{"compound": "Bi4Te2Se", "space_group": "R-3m", "system": "(11-20) surface, 8.8 Å film", "method": "GGA-PBE", "remark": "doubtful: it includes the strain energy of another functional's geometry", "surface formation energy [J m⁻²]": 0.45}
{"compound": "rock-salt indium monoselenide (110) surface", "space_group": "Fm-3m, no. 225", "system": "film thickness 6.3 Å", "method": "r²SCAN", "remark": "doubtful: it includes the strain energy of another functional's geometry", "surface formation energy [J m⁻²]": 0.33}
{"compound": "monoclinic Al2HfMoO8", "space_group": "Cm, no. 8", "method": "WC", "calculated electronic band gap [eV]": 1.50}
{"compound": "triclinic Al3InGa2Sb6", "space_group": "P1, no. 1", "method": "GGA-PBE", "harmonic mean of the directional hole effective masses [m₀]": 0.078, "ΔH_mix relative to In2GaSb3 (Cc) and Al2GaSb3 (Cc) [meV/atom]": 3.386}
{"compound": "trigonal CoNiCu", "space_group": "P3m1, no. 156", "method": "PET-OMat-S (machine-learned potential)", "elastic modulus C44 [GPa]": 62.95, "Poisson's ratio νH in the Hill approximation": 0.313, "longitudinal sound velocity vl (polycrystalline) [km s⁻¹]": 5.556, "aggregate shear-wave velocity VS [km s⁻¹]": 2.897, "θD from the mean sound velocity [K]": 432.2}
{"compound": "hexagonal Zr2AlN (10-10) surface", "space_group": "P63/mmc, no. 194", "system": "film thickness 5.6 Å", "method": "GGA-PBE", "average distance from each atom to its closest neighbor [Å]": 2.348, "film thickness (nucleus to nucleus) [Å]": 5.569, "minimum nearest-neighbour distance [Å]": 2.174}
{"compound": "trigonal NbMoCN", "space_group": "P3m1, no. 156", "method": "r²SCAN", "DOS within ~0.4 eV of EF [states/eV per atom]": 0.318}
{"compound": "sinoite (disilicon dinitride oxide)", "system": "(010) surface, film thickness 8.3 Å", "method": "PBEsol+D3", "ionization energy [eV]": 6.64}
{"compound": "NiCu", "space_group": "P-6m2", "system": "(11-20) surface, 6.2 Å film", "method": "optB88-vdW", "work function Φ [eV]": 4.44}
{"compound": "AuSn4", "system": "(001) film, about 10 Å thick", "method": "GGA-PBE", "lattice parameter a [Å]": 6.599, "unit-cell parameter b [Å]": 11.95, "average distance from each atom to its closest neighbor [Å]": 2.822, "z_max − z_min of the atomic positions [Å]": 8.915}
{"compound": "orthorhombic Pd2Ni3", "space_group": "Immm, no. 71", "method": "GGA-PBE", "DOS within ~0.2 eV of EF [states/eV per atom]": 1.644, "spin polarization near the Fermi level [%]": -80.52, "highest spin moment of any atom [Bohr magnetons]": 0.827}
{"compound": "NaFeAs", "space_group": "P4/nmm", "method": "GGA-PBE", "lattice parameter a [Å]": 3.955, "cell parameter along the c axis [Å]": 6.978, "lab value": "a = 3.949, c = 7.04 Å (tetragonal, powder, diffraction)"}
{"compound": "wurtzite AlP", "space_group": "P63mc", "system": "(10-10) surface, 10.1 Å film", "method": "LAK", "ionization energy [eV]": 6.09}
{"compound": "Sc2TiSiO7", "space_group": "Cm", "system": "(010) surface, 8.6 Å film", "method": "GGA-PBE", "ionization energy [eV]": 6.33}
{"compound": "dhcp aluminum (0001) surface", "system": "film thickness 4.7 Å", "method": "GGA-PBEsol", "work function Φ [eV]": 4.27, "lab value": "Al (Fm-3m): work function = 4.1 eV (gate electrode metal)"}
{"compound": "tetragonal LiAg3 (100) surface", "space_group": "I4/mmm, no. 139", "system": "film thickness 4.0 Å", "method": "GGA-PBEsol", "remark": "doubtful: the k-mesh, or the interpolation on it, may be too coarse", "DOS within ~0.2 eV of EF [states/eV per atom]": 0.197}
{"compound": "orthorhombic GaAlNP", "space_group": "Pmm2, no. 25", "system": "neutral N_i defect, 32-atom simulation cell, with respect to the elemental phases", "method": "PET-OMat-S (machine-learned potential)", "formation energy [eV]": 0.77}
{"compound": "body-centered cubic strontium (001) surface", "system": "film thickness 21.0 Å", "method": "GGA-PBEsol", "work function Φ [eV]": 2.54, "lab value": "Sr (Fm-3m): work function = 2.74 eV (mean of literature values, surface cleanliness less certain)"}
{"compound": "BiSbI6", "space_group": "R-3", "method": "PBE+D3", "remark": "doubtful: it includes the strain energy of another functional's geometry", "E_form [eV per atom]": -0.70}
{"compound": "orthorhombic InS (indium monosulfide)", "space_group": "Pnnm, no. 58", "method": "r²SCAN", "calculated maximum gap around the Fermi energy [eV]": 1.792, "calculated HOMO-LUMO gap [eV]": 1.792, "lab value": "band gap = 1.9 eV (orthorhombic)"}
{"compound": "CdZn4S4Te", "space_group": "R3m", "system": "(010) surface, 6.0 Å film", "method": "GGA-PBEsol", "electron affinity χ [eV]": 3.62}
{"compound": "chalcopyrite CdGeAs2", "space_group": "I-42d", "system": "B substituting for Ge, 1 in 8", "method": "r²SCAN", "substitution energy [eV]": 1.28}
{"compound": "SnSiO4", "space_group": "I-4", "system": "(100) surface, 5.3 Å film", "method": "GLLB-SC", "calculated lowest direct bandgap [eV]": 5.362}
{"compound": "monoclinic ordered Sn0.375Si0.375Ge0.25", "space_group": "Cm, no. 8", "method": "PET-MAD-S 1.6 (machine-learned potential)", "modulus of rigidity (Hill average) [GPa]": 30.34, "E_VRH [GPa]": 77.39, "highest zone-center phonon frequency of the computed cell [1/cm]": 360.2, "ΔH_mix relative to Sn3Ge5 (Cm) and Sn3Si5 (Cm) [meV/atom]": 13.75, "Poisson's ratio νH in the Hill approximation": 0.275, "Vickers hardness (empirical model) [GPa]": 4.582}